La3InB (Pm-3m), on the lattice of La3InC / WC / calculated band gap: 0.00 eV
Hf2ZrGeO8 (No. 115), external pressure of 1.5 GPa / r2SCANh / calculated band gap: 2.23 eV
ScBi2GaO6 (No. 146) / DFT-PBE / calculated band gap: 3.08 eV
HfVO4 (No. 59), external pressure of 8 GPa / DFT-PBE / calculated band gap: 0.00 eV
Cu2ZnSnS4 (No. 121), +2.4% (100) biaxial strain, out-of-plane dimension fixed / DFT-PBE / calculated band gap: 0.00 eV
Cs2SnBr4Cl2 (No. 139) / DFT-PBEsol / calculated band gap: 1.44 eV
SnHgSeTe (No. 160) / optB88-vdW / calculated band gap: 0.00 eV
Hf2PtNiSn2 (No. 160), -0.75% (0001) biaxial strain / DFT-PBEsol / calculated band gap: 0.55 eV
trigonal LiNbO3, under uniaxial strain of -1% in the [11-20] direction / PBE0@PBE / calculated band gap: 6.13 eV; vs observed: unstrained LiNbO3 (trigonal, R3c): band gap = 4.2 eV (single crystal)
BN (No. 216) / hybrid DFT (HSE06) / calculated band gap: 5.78 eV; vs observed: band gap = 6.4 eV (cubic)
cubic BaZrO3, under uniaxial strain of -1.2% in the [111] direction / GW (G0W0 from PBEsol) / calculated band gap: 4.68 eV; vs observed: unstrained BaZrO3 (cubic perovskite, Pm-3m): band gap = 4.74 eV (UV-visible transmittance)
HfVS4 (P21/m) / PBE+U / calculated band gap: 0.00 eV
InHF2 (No. 123), -0.8% (001) biaxial strain / HSE06@PBE / calculated band gap: 2.39 eV
Sr2ZrTiO6 (No. 87) / DFT-PBEsol / calculated band gap: 2.67 eV
CdZn3S3Se (No. 156) / PBE0@PBE / calculated band gap: 3.22 eV
HfNbCl6 (No. 225) / DFT-PBE / calculated band gap: 0.00 eV
MnO2 (No. 102), external pressure of 4 GPa / DFT (LDA) / calculated band gap: 0.23 eV; vs observed: MnO2 (P42/mnm) at ambient pressure: band gap = 0.26 eV (powder)
PtPdSnSi (No. 26), constrained to the PtPdGeSi lattice / LAK / calculated band gap: 0.00 eV
Sr2OF2 (No. 65) / HSE06@PBE / calculated band gap: 4.48 eV
Ta2O5 (Cmmm), +2% biaxial strain in the (100) plane, other dimensions held / HSE06@PBE / calculated band gap: 3.90 eV; vs observed: unstrained Ta2O5 (phase not stated): band gap = 4.0 eV
CdMgSSe (No. 156), external pressure of 4 GPa / HSE06@PBE / calculated band gap: 2.43 eV
ScVC2 (No. 166), -0.75% (0001) biaxial strain / DFT-PBE / calculated band gap: 0.00 eV
chalcopyrite CuAlSe2, -1.5% (001) biaxial strain / hybrid DFT (HSE06) / calculated band gap: 2.35 eV; vs observed: unstrained CuAlSe2 (I-42d): band gap = 2.65 eV
K2S (No. 194) / GW (G0W0 from LDA) / calculated band gap: 4.00 eV